Calculated properties

* AgReO4 (I41/a): DD-RSH-CAM with spin-orbit coupling calculated band gap 4.67 eV
* K₂Ca₂Si₂O₇ (P3̄1m): HSE06 calculated band gap 6.61 eV
* BaZnGaF₇ (P2₁/c): r2SCAN0 calculated band gap 8.80 eV
* Tl₃AsSe₃ (R3m): r2SCAN+rVV10 calculated band gap 0.74 eV [measured: band gap = 1.3 eV]
* delafossite LaCuO₂: HSE06 calculated band gap 3.88 eV
* Ra₅Ta₄O₁₅ (P3̄m1): HSE06 calculated band gap 4.68 eV
* SrIrBe (P4/nmm): vdW-DF3-opt2 calculated band gap 0.00 eV
* Al₂Si₂O₅(OH)₄ (P1): HSE06 calculated band gap 7.08 eV
* TaMn₃Pd₁₂ (P4/mmm): r²SCAN calculated band gap 0.00 eV
* CdBe₄Te₅ (I4̄m2): HSE06+D3 calculated band gap 2.33 eV
* half-Heusler YPtBi: GGA-PBEsol calculated band gap 0.00 eV
* KPt₄Ge₂ (P4₂/mnm): r²SCAN calculated band gap 0.00 eV
* AgAlS₂ (P3m1): HSE06 calculated band gap 2.89 eV [measured: AgAlS2 (I-42d): band gap = 3.13 eV (single crystal, room-temperature gap)]
* defect chalcopyrite CdIn₂Se₄: HSE06+D3 calculated band gap 1.88 eV [measured: band gap = 1.3 eV (β, indirect, absorption edge)]
* MgZn3O4 (Cm): evGW0 calculated band gap 4.05 eV [measured: MgZn3O4 (alloy, P63mc): band gap = 3.83 eV (film, optical absorption)]
* Ho₃SnN (Pm3̄m): GGA-PBEsol (remark: 4f levels left out) calculated band gap 0.00 eV